Computed values

compound  symmetry  case  method  remark  cell volume per atom [Å^3/atom]  measured
AgAl  Cmmm, orthorhombic  -  r²SCAN  -  16.7  AgAl (R-3m): volume = 17.18 Å³/atom (diffraction)
Zn₃Pt₃Si₂  Pmmm, orthorhombic  pressure: 8 GPa  GGA-PBEsol  -  13.4  -
FeNbSe₄  Cm, monoclinic  (100) biaxial strain, ε = +1%  PBE+D3(BJ)  -  19.9  -
Sc₆InN₇  R-3m, rhombohedral  (0001) biaxial strain, ε = +1%  SevenNet-0 (machine-learned potential)  -  11.8  -
ZrMoC2  R-3m  at 9 GPa  GGA-PBE  -  11.2  -
SnSSe  P3m1, trigonal  (0001) biaxial strain, ε = -2.4%  CHGNet 0.3.0+D3(BJ) (machine-learned potential)  -  23.1  -
orthorhombic PbZrO₃  -  -  GGA-PBEsol  -  14.1  volume = 14.27 Å³/atom (100 K, diffraction)
AgCuPt  P3m1, trigonal  -  optB88-vdW  -  15.2  -
TbCoAs  P6₃/mmc, hexagonal  -  GGA-PBE  -  18.5  -
HfZr₂N₃  P-3m1, trigonal  (0001) biaxial strain, ε = +1%  SevenNet-0 (machine-learned potential)  -  12.2  -
Ta₂NbCrN₄  P3m1, trigonal  (0001) biaxial strain, ε = +2.4%  AM05  doubtful  12.3  -
WO3  Pm-3m  +2% biaxial strain in the (001) plane  GGA-PBE  -  14.6  unstrained WO3 (P21/c): volume = 13.24 Å³/atom (diffraction)
CuAu-type NaBi  -  pressure: 1 GPa  CHGNet 0.3.0 (machine-learned potential)  -  28.7  -
CuAu-ordered Ga2PAs  P-4m2  -  PET-OMAD-S (machine-learned potential)  -  21.4  -
MgAg₂  P6₃/mmc, hexagonal  -  GGA-PBEsol  -  18.7  -
Hg₆Sb₃As  R-3m, rhombohedral  -  SevenNet-l3i5 (machine-learned potential)  -  32.3  -
HfTa2C2Si  P-3m1  -  GGA-PBEsol  -  13.3  -
hexagonal-diamond Ge  P6₃/mmc, hexagonal  pressure: 1.5 GPa  GGA-PBE  -  23.6  Ge (Fd-3m) at ambient pressure: volume = 22.64 Å³/atom (298 K, diffraction)
Li₂BiNbO₆  P4/m, tetragonal  -  GGA-PBEsol  -  12.0  -
tetragonal SrHfO₃  I4/mcm, tetragonal  -  PET-MAD-S 1.6+D3(BJ) (machine-learned potential)  -  13.5  -
Hf₂TiCN₂  I4mm, tetragonal  (001) biaxial strain, ε = +0.5%  GGA-PBEsol  -  11.1  -
Na4PNI2  P3m1  -  PET-MAD-S 1.6 (machine-learned potential)  -  25.8  -
MnTe  P6₃/mmc, hexagonal  (0001) biaxial strain, ε = +1.2%  GGA-PBEsol  -  22.4  unstrained MnTe (Fm-3m): volume = 26.73 Å³/atom (diffraction)
Pb₂SbTaO₆  P4/mmm, tetragonal  -  MACE-MPA-0 (machine-learned potential)  -  14.8  -